{"formula": "Eu12Zn6Ge", "sg": "Im-3", "xc": "PBE+U", "maximum local spin moment [Bohr magnetons]": 6.830}
{"formula": "Ru7Ni3", "sg": "Amm2", "xc": "PET-OMat-S (machine-learned potential)", "heat of formation [eV atom⁻¹]": 0.07}
{"formula": "Ga4N3Cl3", "case": "sheet, -2% uniaxial strain along the shortest lattice vector", "xc": "LDA", "unit cell dimension a [angstrom]": 3.162, "cell length b [angstrom]": 16.21, "⟨d_NN⟩ [angstrom]": 1.937, "geometric thickness (center to center of the outermost atoms) [angstrom]": 5.527, "smallest first-neighbour distance of chlorine [angstrom]": 2.103, "d_max from Cl to its first coordination shell [angstrom]": 2.270}
{"formula": "wurtzite GaP", "sg": "P63mc", "xc": "PBE", "V/N [Å³/atom]": 20.9, "expt.": "GaP (F-43m): volume = 20.24 Å³/atom (diffraction)"}
{"formula": "Ca2BiNbO6", "sg": "P4/mmm", "xc": "MACE-MPA-0 (machine-learned potential)", "remark": "without LO-TO splitting", "highest phonon wavenumber at q = 0 (without LO–TO splitting) [cm^-1]": 687}
{"formula": "TaSnSe4", "sg": "P-3m1", "xc": "r2SCAN+rVV10", "remark": "doubtful: it includes the strain energy of another functional's geometry", "heat of formation [eV atom⁻¹]": -0.63}
{"formula": "cubic perovskite BaTiO3", "case": "-2% isotropic strain within the (111) plane", "xc": "GLLB-SC", "computed minimum direct energy gap [eV]": 3.648, "expt.": "unstrained BaTiO3 (Pm-3m): band gap = 3.41 eV (thermal gap from high-temperature equilibrium conductivity (above 600 C), conductivity minimum vs PO2)"}
{"formula": "Ba2SbI", "sg": "P4/mmm", "xc": "PET-OMAD-S (machine-learned potential)", "remark": "without LO-TO splitting", "highest phonon wavenumber at q = 0 (without LO–TO splitting) [cm^-1]": 109}